{"formula": "PdNa2P2S6", "sg": "C2/m", "xc": "G0W0 with the Bethe-Salpeter equation (from r2SCAN)", "lowest direct exciton energy (G0W0+BSE) [eV]": 1.87, "S_1 exciton binding energy on the G₀W₀ band structure [eV]": 0.70}
{"formula": "PdNa2Cl4", "sg": "C2/m", "xc": "DD-r2SCANH with spin-orbit coupling", "bandgap difference (lowest direct − fundamental, DD-r2SCANH) [eV]": 0.25}
{"formula": "AuSrSb", "sg": "P6_3/mmc", "xc": "DFT (r2SCAN)", "density [g/cm3]": 7.96, "decomposition energy (negative if stable) [meV per atom]": -132, "E_coh per atom [eV/atom]": 3.61, "density of states at the Fermi energy [per eV per atom]": 0.03}
{"formula": "Rb3In3Te4I4", "sg": "P222", "xc": "DFT (r2SCAN)", "density [g/cm3]": 4.50, "decomposition energy (negative if stable) [meV per atom]": 77, "E_coh per atom [eV/atom]": 2.63}
{"formula": "PtLi4H4", "sg": "I4/m", "xc": "r2SCAN+rVV10, from the optical spectrum", "plasma frequency of the Drude term [eV]": 5.00}
{"formula": "SnThTl2Te4", "sg": "P2/c", "xc": "r2SCAN+rVV10", "lowest zone-center optical phonon frequency [cm⁻¹]": 29, "highest vibrational frequency [cm⁻¹]": 151}
{"formula": "Ta2AgRbO6", "sg": "R3m", "xc": "DFT (r2SCAN)", "remark": "without LO-TO splitting", "highest phonon wavenumber at q = 0 (without LO–TO splitting) [cm⁻¹]": 921}
{"formula": "Ge2Se3", "sg": "Cmc2_1", "xc": "r2SCAN+rVV10", "average volume per atom [Å³/atom]": 29}
{"formula": "Bi2PbNa", "sg": "P4/mmm", "xc": "r2SCAN+rVV10", "formation enthalpy [eV/atom]": -0.2}
{"formula": "LiBr3·2H2O", "sg": "P2/m", "xc": "derived from perturbation theory for the dielectric response (r2SCAN)", "in-plane birefringence Δn": 0.493}
{"formula": "MgBa2H6", "sg": "P-3m1", "xc": "hybrid DFT (HSE06)", "calculated E_g (direct) [eV]": 3.97}
{"formula": "Ga3La2Ge4", "sg": "Cmce", "xc": "DFT (r2SCAN)", "formation enthalpy [eV/atom]": -0.5}
{"formula": "wurtzite InAs", "sg": "P63mc", "observed": "InAs (F-43m): density = 5.68 g/cm³ (300 K); InAs (wurtzite, P63mc): band gap = 0.48 eV (nanostructure, 10 K, polarized photocurrent spectroscopy)", "xc": "hybrid DFT (HSE06)", "calculated E_g (direct) [eV]": 0.41, "density [g/cm3]": 5.53, "decomposition energy (negative if stable) [meV per atom]": 7}
{"formula": "CuY2Si3", "sg": "P6/mmm", "xc": "DFT (r2SCAN)", "density [g/cm3]": 4.82, "decomposition energy (negative if stable) [meV per atom]": 12, "E_coh per atom [eV/atom]": 5.14, "density of states at the Fermi energy [per eV per atom]": 0.31}
{"formula": "Al5Ga4Rb3", "sg": "I-4m2", "xc": "DFT (r2SCAN)", "density [g/cm3]": 3.55, "E_coh per atom [eV/atom]": 2.72}
{"formula": "LiH2PO4", "sg": "Pna2_1", "xc": "hybrid DFT (HSE06)", "calculated E_g (direct) [eV]": 7.55}
{"formula": "AuSiAs", "sg": "R3m", "xc": "r2SCAN+D4", "calculated VBM–CBM gap [eV]": 1.0}
{"formula": "CrZnO4", "sg": "Cmcm", "xc": "G0W0 from r2SCAN (with r2SCAN's spin-orbit coupling added)", "calculated spin-orbit-corrected G0W0 minimum direct gap [eV]": 3.81, "calculated offset of the smallest direct gap above the band gap in G0W0 with SOC [eV]": 0.00}
{"formula": "V2In4O7", "sg": "P-3m1", "xc": "r2SCAN+rVV10", "largest principal effective mass of holes [m₀]": 1.01, "splitting between the top two valence bands at the VBM [eV]": 2.15, "minimum energy separation to the next conduction band for states near the CBM [eV]": 0.00, "minimum VB1–VB2 splitting over states near the VBM [eV]": 1.78, "splitting between the spin-up and spin-down conduction band minima [eV]": 0.00, "abs(E_v↑ − E_v↓) [eV]": 0.00}
{"formula": "B2 MgSc", "xc": "anisotropic Eliashberg theory in PBEsol", "T_c obtained by solving the anisotropic Eliashberg equations [K]": 0.1}
{"formula": "TlSbSe2", "sg": "P2_1/m", "observed": "TlSbSe2 (monoclinic, P21): band gap = 0.82 eV (single crystal)", "xc": "hybrid DFT (HSE06)", "calculated VBM–CBM gap [eV]": 1.0}
{"formula": "Mo3O9·H2O", "sg": "P1", "xc": "DFT (r2SCAN)", "formation enthalpy [eV/atom]": -1.9}
{"formula": "CaN6", "sg": "C2/c", "xc": "hybrid DFT (HSE06)", "calculated E_g (direct) [eV]": 5.06}
{"formula": "As4Te3S3", "sg": "P-1", "xc": "r2SCAN+rVV10", "density [g/cm3]": 4.77, "E_coh per atom [eV/atom]": 2.99}
{"formula": "CsTa(PO4)2", "sg": "R-3", "xc": "DFT (r2SCAN)", "formation enthalpy [eV/atom]": -2.7}
{"formula": "BeCN2", "sg": "Pc", "xc": "DFT (r2SCAN)", "average volume per atom [Å³/atom]": 9}
{"formula": "YSiH", "sg": "Cmcm", "xc": "DFT (r2SCAN)", "density [g/cm3]": 4.35, "decomposition energy (negative if stable) [meV per atom]": -42, "E_coh per atom [eV/atom]": 4.49, "density of states at the Fermi energy [per eV per atom]": 0.13}
{"formula": "TaI3F6", "sg": "C2", "xc": "the Bethe-Salpeter equation (on r2SCAN's bands)", "Bethe-Salpeter binding energy E_b of the first singlet exciton [eV]": 1.491, "energy separation from S_1 to the first bright excitonic state [meV]": 1243, "total oscillator strength of the lowest bright exciton [per nm³]": 0.31, "ΔE_ST [meV]": 543.0}
{"formula": "Pb3Te2Br2", "sg": "C2/m", "xc": "hybrid DFT (HSE06)", "calculated E_g (direct) [eV]": 1.64}
{"formula": "ZnBaO2", "sg": "P3_121", "xc": "DFT (r2SCAN)", "density [g/cm3]": 5.80, "E_coh per atom [eV/atom]": 4.56}
{"formula": "Zn2S2O4", "sg": "P2_1", "xc": "DFT (r2SCAN)", "formation enthalpy [eV/atom]": -1.4}
{"formula": "B19 RhMo", "sg": "Pmma", "xc": "DFT-PBEsol", "electron-phonon-coupling-weighted log-average phonon energy [meV]": 20.5, "London magnetic penetration depth of the defect-free crystal [nm]": 35, "ξ_clean [nm]": 344, "Fermi-surface variation of the superconducting energy gap Δ [%]": 88, "λ⟨ω²⟩ [meV²]": 237}